Simulation summary

K2Li2ThO4 [C2/m], -0.75% biaxial strain in the (001) plane by DFT-r2SCAN (remark: without LO-TO splitting) → ω_max(Γ) 570 1/cm
Na2LiRhH6 [P-3m1], +1.6% biaxial strain in the (0001) plane by AM05 (remark: without LO-TO splitting) → ω_max(Γ) 1895 1/cm
ZrPtGe [P6_3mc] by DFT-HSE06 (remark: without LO-TO splitting) → ω_max(Γ) 240 1/cm
ZrGa7 [Fm-3m] by DFT-PBEsol (remark: without LO-TO splitting) → ω_max(Γ) 216 1/cm
Ni2Al [Cmc2_1] by DFT-HSE06 (remark: without LO-TO splitting) → ω_max(Γ) 353 1/cm
Li2MgBr4 [Cmmm], +0.75% shear strain between [100] and [001] by PBE0 (remark: without LO-TO splitting) → ω_max(Γ) 335 1/cm
NiAs-type ScTe, +1% biaxial strain in the (11-20) plane by DFT (LDA) (remark: without LO-TO splitting) → ω_max(Γ) 232 1/cm
CaGa2As2O7 [R32] by DFT-r2SCAN (remark: without LO-TO splitting) → ω_max(Γ) 951 1/cm
InHCl [I4/mmm], at 4 GPa by PET-OMAD-S (machine-learned potential) (remark: without LO-TO splitting) → ω_max(Γ) 4017 1/cm
MgGa2HfO6 [R3], +1.2% uniaxial strain along [11-20] by DFT-PBEsol (remark: without LO-TO splitting) → ω_max(Γ) 667 1/cm
Rb2ThBr2I4 [C2/m] by DFT-r2SCAN (remark: without LO-TO splitting) → ω_max(Γ) 188 1/cm
TaNb3BiN3 [Cm] by DFT-r2SCAN (remark: without LO-TO splitting) → ω_max(Γ) 579 1/cm
Ba4AsSe2F [P2/m] by DFT-PBEsol (remark: without LO-TO splitting) → ω_max(Γ) 156 1/cm
YAl2S3 [P-3m1] by DFT-r2SCAN (remark: without LO-TO splitting) → ω_max(Γ) 351 1/cm
BeAg2GeS4 [I-42m], on the lattice of BeAg2SnS4 by PET-OMAD-S (machine-learned potential) (remark: without LO-TO splitting) → ω_max(Γ) 491 1/cm
ZnTiO3 [Pnma] by DFT-PBEsol (remark: without LO-TO splitting) → ω_max(Γ) 755 1/cm
HfHgSe2 [P3m1] by PET-OMat-S (machine-learned potential) (remark: without LO-TO splitting) → ω_max(Γ) 217 1/cm
InGa5NPAs4 [Pmm2] by DFT-PBEsol (remark: without LO-TO splitting) → ω_max(Γ) 567 1/cm
TaPt [Pmma] by PET-OMAD-S (machine-learned potential) (remark: without LO-TO splitting) → ω_max(Γ) 179 1/cm
MgCd5S6 [Cm], -2.4% biaxial strain in the (010) plane by DFT-PBEsol (remark: without LO-TO splitting) → ω_max(Γ) 348 1/cm
Ag2CdSiSSe3 [Cm], +2% biaxial strain in the (001) plane, other dimensions held by DFT-r2SCAN (remark: without LO-TO splitting) → ω_max(Γ) 452 1/cm
SrO4Cl2 [Ccce] by PET-OMAD-S+D3(BJ) (machine-learned potential) (remark: without LO-TO splitting) → ω_max(Γ) 859 1/cm
chalcopyrite-type ZnGeP2, +0.5% biaxial strain in the (110) plane by DFT-PBEsol (remark: without LO-TO splitting) → ω_max(Γ) 383 1/cm; vs lab value: unstrained ZnGeP2 (I-42d): highest zone-centre phonon = 399 cm⁻¹ (optical phonon spectroscopy)
LiCu2Si [Fm-3m], at 5 GPa by PET-OMAD-S (machine-learned potential) (remark: without LO-TO splitting) → ω_max(Γ) 466 1/cm